Computed values

| Crystal | Symmetry | Case | Theory | Remark | Result | experiment |
|---|---|---|---|---|---|---|
| L12 NbRu3 | - | +2% uniaxial strain along [001], other dimensions held | GGA-PBEsol | - | density of states within about 0.2 eV of the Fermi level 1.108 states/eV per atom; mean Fermi velocity 4.802 10⁵ m/s; energy relative to the unstrained cell 6.674 meV/atom; uniaxial stress, positive in tension 8.006 GPa | - |
| Si2SnGe | Cc | -1% uniaxial strain along [001] | HSEsol | - | volume 23.3 Å³/atom | - |
| MgSiO3 | R32, rhombohedral | - | r²SCAN | - | hole mass (harmonic mean over directions) 2.783 m_e | - |
| MgLaY | I4mm | - | r2SCAN+rVV10 | - | mean Fermi velocity 2.062 10⁵ m/s | - |
| InAsSSe3 | P1, triclinic | - | HSE06 | - | mean electron effective mass 0.74 m_e | - |
| Zn3AsCl3 | Pm, monoclinic | - | GGA-PBEsol | - | formation energy -0.77 eV/atom | - |
| Cu2CdSnSe3S | Cm, monoclinic | - | MACE-MPA-0 (machine-learned potential) | - | formation energy -0.39 eV/atom | - |
| CsRb2InBrCl3 | Pm, monoclinic | - | HSE06 | doubtful: the cell and its end members may not have kept one structure | energy of mixing from CsRb2InBr4 and CsRb2InCl4 in the P2/m structure 4.864 meV/atom | - |
| α-PbO2-type GeO2 | - | - | r2SCAN+D3(BJ)-ATM | - | lowest optical phonon at the zone centre (negative if imaginary) 200.7 cm⁻¹; mean electronic relative permittivity 4.086; long-wavelength refractive index (mean over directions) 2.022 | GeO2 (P42/mnm): electronic permittivity = 4.4 (along c); GeO2 (quartz, P3121): refractive index = 1.735 |
| Mg2CdP2 | P3m1, trigonal | - | GGA-PBEsol | - | elastic Debye temperature 337.5 K | - |
| AgSnSb | F-43m | - | r²SCAN | - | calculated band gap 0.00 eV | - |
| RbAgZnSe2 | Cmme | - | HLE17 | - | mean electron effective mass 0.32 m_e | - |
| Cu2CdSiSe4 | Pmn21 | - | HSE06 | - | lattice constant a 8.044 Å; lattice constant b 6.865 Å; lattice constant c 6.597 Å; density 5.319 g/cm³; mean distance to the nearest neighbour 2.370 Å; shortest distance from Se to its first shell of neighbours 2.289 Å | - |
| Cu2In | R3m, rhombohedral | - | GGA-PBEsol | doubtful | density of states within about 0.2 eV of the Fermi level 0.335 states/eV per atom; mean Fermi velocity 8.722 10⁵ m/s | - |
| ScSb3Se6 | R3m, rhombohedral | - | GW (G0W0 from PBEsol) | - | calculated band gap 0.57 eV | - |
| LaY3Pd4O10 | Pm, monoclinic | +2.4% biaxial strain in the (001) plane | r²SCAN | - | lattice constant a 6.633 Å; lattice constant b 5.643 Å; lattice constant c 6.319 Å; density 6.962 g/cm³; mean distance to the nearest neighbour 2.106 Å; shortest distance from Pd to its first shell of neighbours 2.020 Å | - |
| InAl2N3 | P-3m1, trigonal | at 9 GPa | r²SCAN | - | lattice constant a 2.966 Å; lattice constant c 7.372 Å; density 6.234 g/cm³; mean distance to the nearest neighbour 2.071 Å; shortest distance from N to its first shell of neighbours 2.031 Å; longest distance from N to its first shell of neighbours 2.244 Å | - |
| Sr2PdTeO6 | C2/m, monoclinic | - | LC-ωPBE+SOC | - | calculated smallest direct gap 8.916 eV | - |
| ordered Sn0.125Si0.875C | R3m, rhombohedral | - | PET-OMat-S+D3(BJ) (machine-learned potential) | - | lowest optical phonon at the zone centre (negative if imaginary) 78.42 cm⁻¹; mean lattice thermal conductivity at 300 K 156.9 W/(m K); lattice thermal conductivity across the c axis at 300 K 207.2 W/(m K); lattice thermal conductivity along the c axis at 300 K 56.11 W/(m K); mean lattice thermal conductivity at 300 K with a single isotope of each element 190.8 W/(m K) | - |
| MgNi2Al | Fm-3m | - | r²SCAN | - | density 5.595 g/cm³; mean distance to the nearest neighbour 2.533 Å; lattice constant a 5.851 Å; mean distance from the Ni site to its 8 nearest neighbours 2.533 Å | - |
| Cd5S4Se | R3m | - | PBEsol+D3(BJ) | - | calculated band gap 0.58 eV | - |
| B3 BeTe | - | +0.75% shear strain between [110] and [001] | r²SCAN | without LO-TO splitting | highest zone-center phonon frequency 459 cm-1 | BeTe (F-43m): highest zone-centre phonon = 461 cm⁻¹ (film, Raman scattering) |
| Ba2MgF6 | I4/mmm, tetragonal | +0.75% biaxial strain in the (001) plane | r²SCAN | - | lowest optical phonon at the zone centre (negative if imaginary) 80.02 cm⁻¹; mean electronic relative permittivity 2.395; long-wavelength refractive index (mean over directions) 1.548; birefringence (extraordinary less ordinary index) -0.012 | - |
| Na2AgPO4 | I-42m | - | r2SCAN0+SOC | - | calculated smallest direct gap 5.376 eV | - |
| CdSnZn2Te4 | C2/m, monoclinic | - | HISS | - | density of states within about 0.2 eV of the Fermi level 0.106 states/eV per atom | - |
| Ag2CdPbO4 | I-42m, tetragonal | - | GGA-PBEsol | doubtful: the cell is unstable against strain in DFT | elastic constant C11 86.17 GPa; elastic constant C12 86.79 GPa; elastic constant C13 86.59 GPa; elastic constant C33 113.8 GPa; elastic constant C44 -37.84 GPa | - |
| Pt6InSi | P4/mmm, tetragonal | - | GGA-PBEsol | - | formation energy -0.40 eV/atom | - |
| CuNbGe | I4/mmm, tetragonal | - | GGA-PBEsol | - | formation energy -0.36 eV/atom | - |
| L21 MnRh2Al | - | - | vdW-DF2 | - | net magnetic moment 1.03 μB/atom | - |
| MgZnSSe | P-4m2, tetragonal | +3% biaxial strain in the (001) plane | HSE06 | - | calculated band gap 3.07 eV | - |
| CaYRh4 | F-43m | - | GGA-PBEsol | - | highest zone-centre vibration of the computed cell 272.4 cm⁻¹; Poisson's ratio (Hill average) 0.318; longitudinal speed of sound in a polycrystal 5.314 km/s; transverse speed of sound in a polycrystal 2.746 km/s; elastic Debye temperature 354.7 K | - |
| Se2S | C2, monoclinic | - | HSE06+D3 | - | shortest distance from Se to its first shell of neighbours 2.201 Å; longest distance from Se to its first shell of neighbours 2.347 Å | - |